First-principles data

| formula | space group | system | method | remark | result | experimental value |
|---|---|---|---|---|---|---|
| Sb2O3 | #11 | 8 GPa | HSE06+D3(BJ) | - | calculated smallest direct gap 3.083 eV | Sb2O3 (Pccn): optical gap 3.32 eV (taking the transition as direct, at an unstated temperature, by diffuse reflectance, on a powder) |
| W8Ta2Hf | #12 | uniaxial strain ε = +0.75% along [001] | PBEsol | - | calculated bandgap 0.00 eV | - |
| BeCu2GeS4 | Fmm2 | - | r²SCAN+D3(BJ) | doubtful: it includes the strain energy of another functional's geometry | energy per atom referenced to the I-4 atomic arrangement 28.36 meV atom⁻¹ | - |
| Ni6VSi | #123 | uniaxial strain ε = -0.8% along [100] | PBEsol | - | volume per atom 10.6 Å3/atom | - |
| BiOI | - | isolated sheet, biaxial in-plane strain ε = +0.75% | WC | - | m_h* (harmonic average over directions) 0.499 m0 | - |
| NiPd2RuSi4 | #6 | +1% strain along the [010] axis, no transverse cell relaxation | HSE06 | - | electronic DOS in a window of about ±0.2 eV centered on the Fermi energy 0.146 states/eV per atom | - |
| ZnOsMnMo | #216 | - | MACE-MPA-0 (machine-learned potential) | - | enthalpy of formation 0.10 eV atom⁻¹ | - |
| Co3PtNb2 | #166 | uniaxial strain ε = +1% along [1-100] | PBEsol | - | volume per atom 13.3 Å3/atom | - |